First-principles data

- lutetium aluminum oxide (LuAlO3) (space group Pnma): PBE0 atomic volume 9.9 Å^3/atom
- intermetallic TaIr7 (space group Fm-3m): r²SCAN atomic volume 14.5 Å^3/atom
- Sr2PbO4-type Cd2SnO4: r²SCAN atomic volume 12.7 Å^3/atom [lab value: volume 12.51 Å³/atom (diffraction)]
- KSm2AsS2 (space group P-3m1): r2SCAN+rVV10 atomic volume 26.6 Å^3/atom